Na4(OCN)I3 in Pnma, #62 was studied in r2SCAN meta-GGA, where its cell volume per atom equals 26.0 Å^3/atom.
Within r2SCAN meta-GGA, Sc2InN2 in R3m, #160 (no spin) is found to have a cell volume per atom of 14.7 Å^3/atom.
Within r2SCAN meta-GGA, Mn3CoRu4 in P-3m1, #164 is found to have a cell volume per atom of 13.2 Å^3/atom.
Within r2SCAN meta-GGA, LiBH4 in Pnma is found to have a cell volume per atom of 8.6 Å^3/atom.
FeSb3O6 in Ia-3, #206 was studied in r²SCAN+U+rVV10, where its cell volume per atom equals 14.2 Å^3/atom.
Within r²SCAN+U, CuMn2WO6 in P1, #1 is found to have a cell volume per atom of 11.3 Å^3/atom.
FeRhGa2 in I4/mmm, #139 was studied in r2SCAN meta-GGA, where its cell volume per atom equals 13.3 Å^3/atom.
In experiments on La3NiInS7 (P63), the volume is 23.34 Å³/atom (173 K, diffraction). La3NiInS7 in P63 was studied in r2SCAN meta-GGA, where its cell volume per atom equals 24.0 Å^3/atom.
NaZnBi6 in C2/m, #12 was studied in r2SCAN meta-GGA, where its cell volume per atom equals 32.9 Å^3/atom.
Within r2SCAN meta-GGA, Ta3Mn3C in P4/mmm is found to have a cell volume per atom of 14.7 Å^3/atom.
CoB2O4 in Cc, #9 was studied in r²SCAN+U, where its cell volume per atom equals 8.4 Å^3/atom.
Mn2Co4Ga in P21/m was studied in r2SCAN meta-GGA, where its cell volume per atom equals 12.0 Å^3/atom.